Compound & Symmetry & System & measured & Functional & Remark & Result \\
\hline
monoclinic ordered Zr$_{0.5}$Ti$_{0.5}$Cu & Cm & +0.5% strain applied along the [001] axis & - & GGA-PBEsol & - & average DOS within approximately ±0.4 eV of the Fermi level 1.021 states/eV per atom; largest on-site spin moment 0.000 μ_B; strain energy per atom -0.691 meV per atom; σ$_{uniaxial}$ (tensile > 0) -0.543 GPa \\
hexagonal ZrWN$_2$ & P$\bar{6}$ & -3% equibiaxial strain in (0001) & - & GGA-PBEsol & - & average DOS within approximately ±0.4 eV of the Fermi level 0.154 states/eV per atom; strain energy per atom 41.82 meV per atom; mean in-plane stress σ$_∥$ (positive = tensile) -19.85 GPa \\
monoclinic Cu$_4$BiAs$_3$S$_4$ & Pm & +1.6% equibiaxial strain in (001) & - & PW91 & doubtful: the average over energy may be far from the value at the Fermi level itself, and can even change the other way & average DOS within approximately ±0.4 eV of the Fermi level 0.125 states/eV per atom \\
monoclinic ordered Ba$_{0.5}$Sr$_{0.5}$Sn$_{0.75}$Si$_{1.25}$ & Cm & -1% equibiaxial strain in (001) & - & r²SCAN & - & average DOS within approximately ±0.4 eV of the Fermi level 0.164 states/eV per atom; strain energy per atom 2.346 meV per atom; mean in-plane stress σ$_∥$ (positive = tensile) -1.273 GPa \\
orthorhombic MnCoNi$_2$ & Pmmm & +0.5% strain applied along the [001] axis & - & AM05 & - & average DOS within approximately ±0.4 eV of the Fermi level 1.288 states/eV per atom; largest on-site spin moment 2.842 μ_B \\
filled skutterudite LaFe$_4$P$_{12}$ & - & +2.25% equibiaxial strain in (001) & - & r2SCAN+rVV10 & doubtful & average DOS within approximately ±0.4 eV of the Fermi level 0.297 states/eV per atom \\
orthorhombic Ta$_2$NbN$_3$ & Imm2 & -1.2% equibiaxial strain in (001) & - & r²SCAN & - & average DOS within approximately ±0.4 eV of the Fermi level 0.103 states/eV per atom; strain energy per atom 7.000 meV per atom; mean in-plane stress σ$_∥$ (positive = tensile) -8.054 GPa \\
orthorhombic TaV$_3$O$_8$ & Cmmm & - & - & GGA-PBE & - & average DOS within approximately ±0.4 eV of the Fermi level 0.445 states/eV per atom; spin polarisation of the electronic states near the Fermi level 96.61 %; largest on-site spin moment 1.382 μ_B \\
trigonal RuCu$_9$Al$_2$ & P$\bar{3}$m1 & pressure: 5 GPa & - & r²SCAN & - & average DOS within approximately ±0.4 eV of the Fermi level 0.444 states/eV per atom \\
orthorhombic Au$_2$CuInSn$_4$ & Pmn2$_1$ & pressure: 1 GPa & - & GGA-PBEsol & - & average DOS within approximately ±0.4 eV of the Fermi level 0.389 states/eV per atom \\
orthorhombic RhCoAs & Pnma & +1.2% strain applied along the [010] axis & - & GGA-PBEsol & - & average DOS within approximately ±0.4 eV of the Fermi level 0.858 states/eV per atom; spin polarisation of the electronic states near the Fermi level -20.54 %; largest on-site spin moment 0.342 μ_B \\
hexagonal ZrFe$_6$Ge$_6$ & P6/mmm & -1.2% equibiaxial strain in (11$\bar{2}$0) & unstrained ZrFe6Ge6 (P6/mmm): ordered moment 1.96 μB (for Fe, 2 K, powder neutron diffraction) & r²SCAN & - & average DOS within approximately ±0.4 eV of the Fermi level 0.480 states/eV per atom; spin polarisation of the electronic states near the Fermi level -18.39 %; largest on-site spin moment 2.473 μ_B; strain energy per atom 4.008 meV per atom; mean in-plane stress σ$_∥$ (positive = tensile) -3.950 GPa \\